Calculated properties

With GLLB-SC, we obtain for SrBa2As2 [P-3m1] an electron band mass of 0.44 m_e.

Calculations on RuFe2Nb9 [C2/m] with r²SCAN yield a frequency of the lowest Γ-point optical mode (negative values denote imaginary frequencies) of 102.6 cm⁻¹.

With MACE-MPA-0 (machine-learned potential), we obtain for NiCu2Al4 [I4/mmm] a K0 of 122 GPa.

With MACE-MPA-0 (machine-learned potential), we obtain for C54 TiSi2 [Fddd] (-2.4% biaxial strain in the (001) plane) an E(ε) − E(0) of 14.60 meV atom⁻¹ and a direction-averaged in-plane stress σip (positive for tension) of -7.507 GPa.

Calculations on Ag2PtHf [I4/mmm] with GGA-PBEsol yield a frequency of the lowest Γ-point optical mode (negative values denote imaginary frequencies) of 99.05 cm⁻¹, a ρab (phonon-limited, 300 K) of 23.79 μΩ cm, a phonon contribution to the c-axis resistivity at 300 K of 69.41 μΩ cm, a total EPC strength λ of 0.349 and a mean free path of electrons at 300 K of 8.025 nm.

Calculations on Zn3HgSeTe3 [R3m] (at 1 GPa) with PET-MAD-S 1.6 (machine-learned potential) yield an average volume per atom of 28.1 A^3/atom.

Calculations on AgAlSe2 [P3m1] with r²SCAN yield an average volume per atom of 21.4 A^3/atom. Measurements on AgAlSe2 (I-42d) find a volume of 23.83 Å³/atom (diffraction).

Calculations on beta-NbNO (+0.5% biaxial strain in the (010) plane) with OFR2 yield an average volume per atom of 10.7 A^3/atom. Experiment gives unstrained NbNO (P21/c) a volume of 10.65 Å³/atom (diffraction).

Calculations on MnCd2ICl5 [Cm] with rVV10 yield a K0 of 21 GPa.

With PET-MAD-S 1.6 (machine-learned potential), we obtain for GeSi2 [I-4m2] an average volume per atom of 21.0 A^3/atom.

Calculations on AuCs4HCl2 [P2/m] with r²SCAN yield a calculated lowest direct bandgap of 2.795 eV.

With HSE, we obtain for Sr4GeTeI2 [P2/m] a calculated bandgap energy of 0.72 eV.